Calculations on In2NP (space group R3m) with r2SCAN yield a unit-cell edge length a of 3.841 Å and a c of 19.16 Å.
With r2SCAN+D3(BJ), we obtain for orthorhombic TaCl₂I₂ (space group Immm) a unit-cell edge length a of 7.511 Å, a unit-cell parameter b of 8.206 Å and a c of 9.848 Å. Experimentally, it has a = 7.485 Å (single crystal, 295 K, single-crystal X-ray diffraction, on the paper's own axes).
Calculations on F_O (site 1 of 2) in orthorhombic SnSiO₄ (space group C222₁) (on 1 of 16 sublattice sites) with PBE yield a unit-cell edge length a of 7.449 Å, a unit-cell parameter b of 7.606 Å, a c of 7.837 Å, an avg. dopant–NN distance of 1.627 Å and a ΔV_atom/V_atom of 5.530 %.
With PBE, we obtain for Al_Ge (site 1 of 3) in monoclinic Ge₃Si₃N₈ (space group Cc) (on 1 of 6 sublattice sites) a unit-cell edge length a of 8.110 Å, a unit-cell parameter b of 13.97 Å, a c of 5.801 Å, a mean distance between the dopant and its 4 nearest neighbours of 1.870 Å and a ΔV_atom/V_atom of 0.252 %.
With r2SCAN, we obtain for monoclinic ThCN (space group C2/m) a unit-cell edge length a of 7.023 Å, a unit-cell parameter b of 3.959 Å and a c of 7.323 Å.
Calculations on Hg_Ag in orthorhombic AgAlSe₂ (space group I2₁2₁2₁) (-1.5% biaxial strain in the (100) plane, 1/8 doping) with PBE yield a unit-cell edge length a of 5.938 Å, a unit-cell parameter b of 6.230 Å, a c of 10.96 Å, a mean distance between the dopant and its 4 nearest neighbours of 2.819 Å and a ΔV_atom/V_atom of 1.411 %.
Calculations on C_N (next to 4 Ta and 2 W) in orthorhombic TaWN₂ (space group Pmc2₁) (doped with 6.25% carbon) with PBE yield a unit-cell edge length a of 2.886 Å, a unit-cell parameter b of 5.842 Å, a c of 5.059 Å, a mean distance between the dopant and its 6 nearest neighbours of 2.221 Å and a ΔV_atom/V_atom of 0.154 %.
With PBEsol, we obtain for Si_P in wurtzite BP (space group P6₃mc) (on 1 of 18 sublattice sites) a unit-cell edge length a of 3.181 Å, a c of 5.291 Å, a mean distance between the dopant and its 4 nearest neighbours of 2.013 Å and a ΔV_atom/V_atom of 0.327 %.
Calculations on P_S in orthorhombic CdMgSSe (space group Pmm2) (on 1 of 8 sublattice sites) with r2SCAN yield a unit-cell edge length a of 4.210 Å, a unit-cell parameter b of 4.229 Å, a c of 5.793 Å, a mean distance between the dopant and its 4 nearest neighbours of 2.555 Å and a ΔV_atom/V_atom of 0.370 %.
With PBE, we obtain for monoclinic Mg₂GeSiN₄ (space group P2₁) a unit-cell edge length a of 5.432 Å, a unit-cell parameter b of 5.113 Å, a c of 6.582 Å, a volumetric mass density of 3.731 g/cc, a nearest-neighbor distance averaged over all atoms of 1.864 Å and a conventional unit-cell parameter β of 90.14 degrees.
Calculations on InGa5As6 (space group Pmm2) with PBEsol yield a unit-cell edge length a of 4.067 Å, a unit-cell parameter b of 12.23 Å and a c of 5.744 Å.
With PBE, we obtain for orthorhombic Zn₃STe₂ (space group F222) a unit-cell edge length a of 5.954 Å, a unit-cell parameter b of 5.956 Å, a c of 17.72 Å, a volumetric mass density of 5.110 g/cc, a nearest-neighbor distance averaged over all atoms of 2.542 Å and an average distance from S to its 4 nearest neighbors of 2.441 Å.
With rev-vdW-DF2, we obtain for orthorhombic SnS (space group Pnma) a unit-cell edge length a of 11.38 Å, a unit-cell parameter b of 4.032 Å, a c of 4.289 Å, a volumetric mass density of 5.088 g/cc, a nearest-neighbor distance averaged over all atoms of 2.643 Å and an average distance from S to its 3 nearest neighbors of 2.684 Å. When it is measured, a = 11.188, b = 3.977, c = 4.318 Å (295 K, powder XRD, on the paper's own axes) and the density is 5.22 g/cm³ (orthorhombic, 298 K).
Calculations on N substituting for C (site 1 of 2) in 4H-SiC (space group P63mc) (6.25% N) with PBEsol yield a unit-cell edge length a of 3.078 Å, a c of 10.04 Å, a mean distance between the dopant and its 4 nearest neighbours of 1.915 Å and a ΔV_atom/V_atom of -0.566 %.
Calculations on monoclinic HfTi₂VO₈ (space group Pm) with r2SCAN yield a unit-cell edge length a of 6.022 Å, a unit-cell parameter b of 3.792 Å and a c of 9.034 Å.
With PBE+D3(BJ), we obtain for trigonal WMoSe₃Te (space group P3m1) a unit-cell edge length a of 3.326 Å and a c of 12.99 Å.